First-principles data

[r²SCAN] magnesium copper palladium germanide (Mg4CuPdGe2) (P-6m2, #187): density of states within about 0.2 eV of the Fermi level = 0.323 states/eV per atom
[HSE] Ta6PdSn (P3): energy of formation = -0.13 eV/atom
[r²SCAN] intermetallic GdAu2Mg (Fm-3m, #225): density of states within about 0.2 eV of the Fermi level = 0.585 states/eV per atom, mean Fermi velocity = 6.896 10⁵ m/s, spin polarisation near the Fermi level = -0.84 %, shear modulus (Hill average) = 7.40 GPa, Young's modulus (Hill average) = 21.61 GPa, elastic constant C11 = 118.6 GPa
[HSE] scandium sodium tin sulfide (ScNaSnS4) (Imma, #74), on the lattice of ScAgSnS4: calculated smallest direct gap = 1.594 eV
[r2SCAN+rVV10] Ni3C (P6322): density of states within about 0.2 eV of the Fermi level = 0.615 states/eV per atom
[GGA-PBEsol] PdAs2O6 (P-31m, #162), -1% biaxial strain in the (10-10) plane: volume = 10.5 Å³/atom
[N12] ScAuIn5 (P4/mmm): energy of formation = -0.18 eV/atom
[GGA-PBEsol] Ti2V2CN3 (Cmmm, #65), +2.4% uniaxial strain along [001]: density of states within about 0.2 eV of the Fermi level = 0.510 states/eV per atom, energy relative to the unstrained cell = 6.941 meV/atom, uniaxial stress, positive in tension = 10.92 GPa
[GGA-PBEsol] Cs2K2Zn4Sb3P (Cm), +2.4% uniaxial strain along [001]: volume = 31.5 Å³/atom
[HSE] HgAsSb (P3m1), +1% biaxial strain in the (0001) plane: calculated band gap = 0.00 eV
[r²SCAN] intermetallic CrPt2Zn (P4/mmm, #123): bulk modulus = 188 GPa
[PET-OMAD-S (machine-learned potential)] Ag2In2Te3Se (Pc): volume = 31.6 Å³/atom
[r²SCAN] lutetium molybdenum oxide (Lu2MoO6) (I-42m, #121): shear modulus (Hill average) = 38.90 GPa, Young's modulus (Hill average) = 106.9 GPa, elastic constant C11 = 176.7 GPa, elastic constant C12 = 126.7 GPa, elastic constant C13 = 111.7 GPa
[GGA-PBEsol] Cu2ZnTiS2Se2 (Fmm2, #42): energy of formation = -0.66 eV/atom
[GGA-PBEsol] MnP-type PdGe (Pnma): volume = 15.8 Å³/atom; vs experiment: volume = 15.75 Å³/atom (diffraction)
[r²SCAN] SiSe2 (P2_1/c, #14): volume = 26.7 Å³/atom; vs experiment: SiSe2 (Ibam): volume = 28.28 Å³/atom (diffraction)
[GGA-PBEsol] intermetallic Zr2CrMnCo2 (Cmcm, #63), -3% biaxial strain in the (100) plane: net moment = 0.17 μB/atom
[PET-OMat-S (machine-learned potential)] AgCuAu2Sn2 (Immm), -2% uniaxial strain along [100]: volume = 19.7 Å³/atom
[HSE] indium tungsten oxide (In2WO6) (C2/m, #12), on the lattice of Bi2WO6: calculated band gap = 2.37 eV
[PBEsol+DMFT] intermetallic Fe2In3 (P-3m1, #164): largest lasting moment of a d shell in the paramagnet = 1.748 μB, largest instantaneous moment of a d shell = 2.267 μB, mass enhancement of the quasiparticles = 4.492
[GGA-PBEsol] Na2CuBi3ZrS8 (C2/m, #12): hole mass (harmonic mean over directions) = 0.375 m_e
[N12] cubic ZrO2: calculated band gap = 3.43 eV; vs experiment: band gap = 5.8 eV (cubic fluorite, indirect)
[GGA-PBEsol] Fe8Co3Pt2Ni3 (Amm2), -1.6% biaxial strain in the (100) plane: longest distance from Co to its first shell of neighbours = 2.629 Å, strain normal to the (100) plane = 1.529 %
[GGA-PBEsol] LiNbOsSn (F-43m): lattice constant a = 6.292 Å, density = 10.90 g/cm³, mean distance to the nearest neighbour = 2.725 Å